B2 TiZn ((001) plane strained biaxially by +0.8%) was studied in WC, where its volume equals 14.8 Å³/atom.
Mg4ZnO5 [#87] was studied in r2SCAN meta-GGA, where its volume equals 9.4 Å³/atom.
Within PBE+D3(BJ), ZrTiS4 [#164] is found to have a volume of 19.9 Å³/atom.
Within SevenNet-l3i5 (machine-learned potential), PtNiGe [#119] is found to have a volume of 15.5 Å³/atom.
Within DFT (PBE), KSrZrBiO6 [#216] is found to have a volume of 14.7 Å³/atom.
In the lab, unstrained SiC (R3m) shows a volume of 10.33 Å³/atom (diffraction). Within Tersoff (force field), SiC [#119] ((001) plane strained biaxially by -1%) is found to have a volume of 10.6 Å³/atom.
Experimentally, ZnTe (F-43m) has a volume of 28.22 Å³/atom (diffraction). Within PET-OMat-S (machine-learned potential), rock-salt ZnTe [#225] is found to have a volume of 24.2 Å³/atom.
InGaSb2N4 [#156] was studied in PET-OMAD-S (machine-learned potential), where its volume equals 16.7 Å³/atom.
Within MACE-MPA-0 (machine-learned potential), PbSi5C4Ge2 [#146] is found to have a volume of 14.9 Å³/atom.
In the lab, MgS (Fm-3m) shows a volume of 17.61 Å³/atom (diffraction). Within DFT (PBEsol), B1 MgS is found to have a volume of 17.4 Å³/atom.
MnFePd3Co3 [P2/m] (+1.5% biaxial strain in the (010) plane) was studied in PET-OMat-S (machine-learned potential), where its volume equals 13.3 Å³/atom.
In experiments on Se (P3121), the volume is 27.26 Å³/atom (diffraction). Se [#152] was studied in DFT-LDA, where its volume equals 23.5 Å³/atom.
Within r2SCAN meta-GGA, cubic double perovskite Cs2NaBiI6 is found to have a volume of 47.2 Å³/atom.
Within PET-OMat-S+D3(BJ) (machine-learned potential), SnGeSb4Te8 [#8] ((001) plane strained biaxially by -1.2%) is found to have a volume of 31.7 Å³/atom.
In experiments on ScN (Fm-3m), the volume is 10.94 Å³/atom (diffraction). Within MACE-MPA-0+D3(BJ) (machine-learned potential), cubic ScN is found to have a volume of 11.2 Å³/atom.
Within DFT-LDA, W2MoN3 [#187] is found to have a volume of 9.9 Å³/atom.
Within r2SCAN meta-GGA, Pb2SnTiO6 [#225] (at p = 6 GPa) is found to have a volume of 12.5 Å³/atom.
Experimentally, AlN (P63mc) has a volume of 10.43 Å³/atom (diffraction). Within r2SCAN meta-GGA, AlN [F-43m] is found to have a volume of 10.4 Å³/atom.
Mg4CdZnO6 [#164] was studied in PET-OMat-S (machine-learned potential), where its volume equals 10.4 Å³/atom.
When YIr (Pm-3m) is measured, the volume is 19.65 Å³/atom (diffraction). Within r2SCAN meta-GGA, CsCl-type YIr is found to have a volume of 20.0 Å³/atom.
MgScPtSi [#186] was studied in DFT (PBEsol), where its volume equals 17.3 Å³/atom.
TiOS [#65] was studied in MACE-MPA-0 (machine-learned potential), where its volume equals 14.7 Å³/atom.
Within PET-MAD-S 1.6 (machine-learned potential), Sn4S5Se3 [Cm] (-2% biaxial strain in the (001) plane) is found to have a volume of 24.1 Å³/atom.
Ti12In2GaSn [#187] was studied in r2SCAN meta-GGA, where its volume equals 17.5 Å³/atom.